HSE gives the (110) facet of Pd5Sc4Y [P4/mmm, No. 123] (film thickness 4.7 Å) a theoretical energy gap of 0.0 eV.
r²SCAN predicts that the (110) facet of Pd4RuSc5 [P4/mmm, No. 123] (film thickness 6.9 Å) has a γ_surf of 1.5 J/m^2.
GGA-PBEsol gives a neutral Nb vacancy in NbCoTe2 [P3m1] (36-atom cell, from the pure elements) (remark: doubtful: it includes the strain energy of another functional's geometry) an E_f of 3.2 eV.
r2SCAN+rVV10 gives the (100) facet of PbSr2Ge2 [Cmmm, No. 65] (film thickness 4.0 Å) an electron work function of 3.5 eV.
GGA-PBEsol gives Sn3Co2Fe2Cu2Ge [Pmm2, No. 25] a mass per unit volume of 9.050 g cm⁻³, a mean nearest-neighbor separation of 2.502 Å, a unit-cell edge length a of 3.899 Å, a b-axis length of 5.171 Å, a c-axis lattice parameter of 7.149 Å and an average nearest-neighbor distance around Ge (CN = 6) of 2.451 Å.
DSH gives AlIn5P4As2 [Pm, No. 6] a theoretical widest DOS gap near the Fermi level E_F of 1.456 eV and a theoretical highest occupied to lowest unoccupied eigenvalue gap of 1.456 eV.
HISS gives the (001) facet of Ba2P [Fd-3m, No. 227] (film thickness 13.1 Å) a theoretical energy gap of 0.0 eV.
HSE gives the (11-20) facet of Cu2CaSi [R-3m, No. 166] (film thickness 8.1 Å) (remark: doubtful: it includes the strain energy of another functional's geometry) a γ_surf of 1.1 J/m^2.
HSE gives the (11-20) facet of NiCo2Ru [P-6m2, No. 187] (film thickness 5.1 Å) (remark: doubtful: it includes the strain energy of another functional's geometry) a γ_surf of 1.9 J/m^2.
r2SCAN+D3(BJ) gives Mo9Nb3S6As2Se16 [Cm, No. 8] (far configuration) a minimum As–As separation of 6.582 Å.
HSE gives iridium incorporated on the tin sublattice (IrSn) in ilmenite-type calcium tin oxide (1 out of 8) (remark: doubtful) a theoretical widest DOS gap near the Fermi level E_F of 1.783 eV. Measurements on undoped CaSnO3 (R-3) find a band gap of 4.4 eV (powder, optical absorption).
mBEEF predicts that the (110) facet of InPt2Hf2Sb [I-42d, No. 122] (film thickness 6.7 Å) has an electron work function of 4.4 eV.
mBEEF predicts that neutral nickel on the platinum site (NiPt) in Al3Ni2PtCo2 [Cmmm, No. 65] (supercell of 32 atoms) has a D(E) averaged from about 0.4 eV below to about 0.4 eV above E_F of 0.803 states/eV per atom.
r²SCAN predicts that GaAlSeSTe [Cc, No. 9] has an average electron effective mass of 0.41 m0.
GGA-PBEsol gives Sr4PSbI2 [P2/m, No. 10] an average volume per atom of 36 A^3/atom.
r2SCAN+D3(BJ) gives a 2D sheet of MoTaS2Se2 [Pmc2_1, No. 26] (2-layer-thick film) a cleaving energy of 0.5 J/m^2.
r²SCAN predicts that In4Ni2MgCa [Amm2, No. 38] has a unit-cell edge length a of 7.539 Å, a b-axis length of 4.255 Å and a c-axis lattice parameter of 10.06 Å.
r²SCAN gives Mn substituting for Cr (14-fold site) in V4MoCr3 [Pmmm] (1 in 12) a unit-cell edge length a of 2.944 Å, a b-axis length of 4.172 Å, a c-axis lattice parameter of 8.259 Å, an average distance from the dopant site to its 14 nearest neighbors of 2.707 Å and a per-atom volume change ΔV/V_0 of -0.283 %.
GGA-PBEsol gives Cu4Ag5 [R3, No. 146] a D(E) averaged from about 0.4 eV below to about 0.4 eV above E_F of 0.284 states/eV per atom.
GGA-PBEsol predicts that In7HgP4As4 [P1] (close pair) (remark: doubtful: the cell, or its vacuum, may be too small for this result) has a defect pairing energy (negative when pairing is favourable) of 0.023 eV.
GGA-PBEsol gives PdRh2 [I4/mmm, No. 139] a B_0 of 258 GPa.
HSE gives a neutral tin monovacancy (VSn) in SnCdGeO5 [C2/c, No. 15] (supercell of 32 atoms) (remark: doubtful) a theoretical widest DOS gap near the Fermi level E_F of 1.488 eV.
r2SCAN+D3(BJ) predicts that phosphorus incorporated on the selenium sublattice (PSe) in TeOSe [P2_1/m, No. 11] (1 out of 8) has a unit-cell edge length a of 4.329 Å, a b-axis length of 3.705 Å, a c-axis lattice parameter of 7.748 Å, an average distance from the dopant site to its 2 nearest neighbors of 2.541 Å and a per-atom volume change ΔV/V_0 of -0.415 %.
GGA-PBEsol gives a slab cut parallel to the (110) plane of In4ScY3 (approximately 10 Å thick, with Al on the outermost In sites) an electron work function of 3.5 eV.
r²SCAN predicts that Sb substituting for Sn in Zr6AuSn [Pm-3] (1 in 4) has a unit-cell edge length a of 5.562 Å, an average distance from the dopant site to its 12 nearest neighbors of 3.120 Å and a per-atom volume change ΔV/V_0 of -0.026 %.
r2SCAN+rVV10 predicts that a neutral N vacancy (site 2 of 3) in AlB3N3As [Pm] (32-atom cell, from the pure elements) has an E_f of 3.7 eV.
GGA-PBEsol gives the (100) facet of Ni3Rh [I4/mmm, No. 139] (film thickness 5.3 Å) a D(E) averaged from about 0.2 eV below to about 0.2 eV above E_F of 1.636 states/eV per atom, a spin polarization around the Fermi energy of -44.47 % and a largest local spin magnetic moment μ_spin of 0.822 μB.
PET-OMat-S+D3(BJ) (machine-learned potential) gives Mo2SSe2Te [Cm] a formation energy per atom of -0.7 eV/atom.
r2SCAN+SOC gives the (101) facet of ScLa4 [I4/mmm, No. 139] (film thickness 7.2 Å) (remark: doubtful: it includes the strain energy of another functional's geometry) a γ_surf of 0.9 J/m^2.
HISS predicts that the (11-20) facet of Ga5NP3As [R3m, No. 160] (film thickness 7.5 Å) has an E_vac − E_VBM of 6.0 eV.
GGA-PBEsol predicts that a neutral barium monovacancy (VBa) in Ga2Ni2Ba [Cmcm, No. 63] (30-atom cell, chemical potentials of the pure elements) has an E_f of 3.1 eV.
HSE predicts that a neutral silicon monovacancy (VSi) (site 2 of 2) in SnSi2Ge3 [P-4m2, No. 115] (24-atom cell, chemical potentials of the pure elements) (remark: doubtful: it includes the strain energy of another functional's geometry) has an E_f of 2.1 eV.